DFT results

brownmillerite barium indate (uniaxially strained by +1% along [100]) was studied in PBEsol, where its me* equals 0.25 mₑ.

Pd2CaAs2 (I4/mmm) (under biaxial strain of -1.5% in the (001) plane) was studied in rSCAN, where its mean atomic volume equals 18.7 Å³ per atom.

SiSn (Pm-3m) (at a pressure of 2 GPa) was studied in AM05, where its DOS within ~0.2 eV of EF equals 0.519 states/eV per atom and its average Fermi velocity equals 14.90 10⁵ m/s.

Within PET-MAD-S 1.6 (machine-learned potential), Zr3C2 (P63/mmc) is found to have a wavenumber of the lowest-lying optical phonon at the Brillouin zone centre (negative if imaginary) of -27.33 cm^-1.

Within PET-OMat-S (machine-learned potential), In6N2As3Sb (P3m1) (uniaxial strain ∥ [11-20]: -3%, transverse dimensions constant) is found to have a ΔE vs. the undeformed cell of 5.656 meV atom⁻¹ and a uniaxial stress (tension positive) of -2.364 GPa.

Ge7Si (Cmm2) (+1% biaxial strain in the (001) plane) was studied in Tersoff (force field), where its mean atomic volume equals 22.6 Å³ per atom.

B2 TiPd (Pm-3m) was studied in PBE (remark: without LO-TO splitting), where its top zone-centre optical mode equals 161 cm^-1.

Within PBEsol, CoRhRu2 (Pmm2) (under biaxial strain of +3% in the (001) plane) is found to have a DOS within ~0.4 eV of EF of 1.252 states/eV per atom, a max. atomic spin moment ms of 1.283 μ_B and a direction-averaged in-plane stress σip (positive for tension) of 15.80 GPa.

Co3Ru4LiO12 (Im-3) was studied in PBE+U, where its E_f equals -1.42 eV/atom.

TiHfPb2O6 (Pmm2) (under biaxial strain of +0.8% in the (001) plane) was studied in MACE-MPA-0 (machine-learned potential), where its ΔE vs. the undeformed cell equals 1.117 meV atom⁻¹ and its direction-averaged in-plane stress σip (positive for tension) equals 1.638 GPa.

thortveitite-type yttrium pyrosilicate (uniaxially strained by +1% along [001]) was studied in PET-OMat-S (machine-learned potential), where its ΔE vs. the undeformed cell equals 0.476 meV atom⁻¹ and its uniaxial stress (tension positive) equals 1.177 GPa.

Within PBEsol, ZnN2H4S (P21) is found to have an E_f of -0.36 eV/atom.

Within r2SCAN+D3(BJ), Bi2Se (P-3m1) (under biaxial strain of -0.5% in the (0001) plane) is found to have a lattice strain Δd/d0 of the (0001) planes of 0.457 %.

Ba2AlTaO6 (barium aluminum tantalate) (Fm-3m) was studied in r2SCAN, where its E_f equals -3.34 eV/atom.

Within r2SCAN, Nb3TaN4 (C2/m) (at a pressure of 10 GPa) is found to have a mean atomic volume of 10.5 Å³ per atom.

TaLi2PO6 (R-3) was studied in PET-OMat-S (machine-learned potential) (remark: without LO-TO splitting), where its top zone-centre optical mode equals 902 cm^-1.

WNbS3Te (Pm) ((001) biaxial strain, ε∥ = +1%, ε⊥ = 0) was studied in optB88-vdW (remark: doubtful), where its DOS within ~0.4 eV of EF equals 0.476 states/eV per atom.

CrCsS2O8 (P321) was studied in PBE+U, where its max. atomic spin moment ms equals 2.870 μ_B.

Within PBE, GaFe3Ta2 (P63/mmc) is found to have a DOS within ~0.4 eV of EF of 0.844 states/eV per atom, a spin polarisation of the electronic states near the Fermi level of 15.20 % and a max. atomic spin moment ms of 1.616 μ_B.

Within PBEsol, CoPd (P-6m2) is found to have a DOS within ~0.2 eV of EF of 1.019 states/eV per atom, an average Fermi velocity of 3.332 10⁵ m/s, a spin polarisation of the electronic states near the Fermi level of -73.51 %, a max. atomic spin moment ms of 1.885 μ_B, an orientationally averaged unscreened plasma frequency of 6.292 eV and a bare in-plane plasma frequency ωp,ab of 6.462 eV. When CoPd (alloy, Fm-3m) is measured, the ordered moment is 2 μB (for Co, neutron diffuse scattering).

Within GW (G0W0 from LDA), wurtzite aluminum nitride (P63mc) (under biaxial strain of +1% in the (0001) plane) is found to have a calculated bandgap energy of 5.43 eV. In the lab, unstrained AlN (2H, P63mc) shows a band gap of 6.2 eV (300 K).

GaInO3 (Cm) (under biaxial strain of -3% in the (100) plane) was studied in PBE (remark: doubtful), where its reciprocal of the direction-averaged inverse hole effective mass equals 2.333 mₑ.

Within PET-OMAD-S (machine-learned potential), Ti6InPb (P-6m2) is found to have a wavenumber of the lowest-lying optical phonon at the Brillouin zone centre (negative if imaginary) of 40.00 cm^-1.

Within r2SCAN, NbTaTiN3 (Imm2) (under biaxial strain of +1.2% in the (010) plane) is found to have a mean atomic volume of 10.5 Å³ per atom.

ZrGeTe (P4/nmm) (uniaxially strained by +1.2% along [001]) was studied in PBE+D3(BJ), where its ΔE vs. the undeformed cell equals 0.446 meV atom⁻¹ and its uniaxial stress (tension positive) equals 0.680 GPa.

Mg2CdZnS4 (Cm) was studied in PET-MAD-S 1.6 (machine-learned potential), where its G_Hill equals 21.29 GPa, its Hill-averaged Young's modulus equals 57.36 GPa, its Poisson's ratio from the Hill-averaged bulk and shear moduli equals 0.347, its polycrystalline longitudinal sound velocity equals 5.274 km s⁻¹, its transverse wave speed cT in a polycrystalline solid equals 2.553 km s⁻¹ and its elastic-constant Debye temperature TD equals 302.4 K.

Within PBEsol, Zn2La (P6/mmm) (at a pressure of 3 GPa) is found to have a DOS within ~0.2 eV of EF of 0.727 states/eV per atom and an average Fermi velocity of 4.502 10⁵ m/s.

Sn2ZnCdO6 (R3) was studied in r2SCAN, where its crystallographic density Dx equals 6.940 g/cm3, its average distance from each atom to its closest neighbor equals 2.065 Å, its cell parameter a equals 5.412 Å, its unit-cell parameter c equals 14.47 Å and its ⟨d⟩ from the Sn site to its 6 NNs equals 2.086 Å.

CaSnO3 (calcium tin oxide) (Pm-3m) (with the lattice vectors of PbSnO3) was studied in PBEsol, where its average distance from each atom to its closest neighbor equals 2.206 Å and its ⟨d⟩ from the Ca site to its 12 NNs equals 2.882 Å.

Within GFN1-xTB (tight binding), zinc-blende SiGe (under biaxial strain of +1% in the (001) plane) is found to have a mean atomic volume of 23.4 Å³ per atom.

Within SevenNet-l3i5 (machine-learned potential), tetragonal germania (uniaxially strained by +0.8% along [100]) is found to have a ΔE vs. the undeformed cell of 0.338 meV atom⁻¹ and a uniaxial stress (tension positive) of 1.387 GPa.

Within PBEsol+D3, Sn2GeSiO8 (I-4) is found to have a me* of 0.20 mₑ.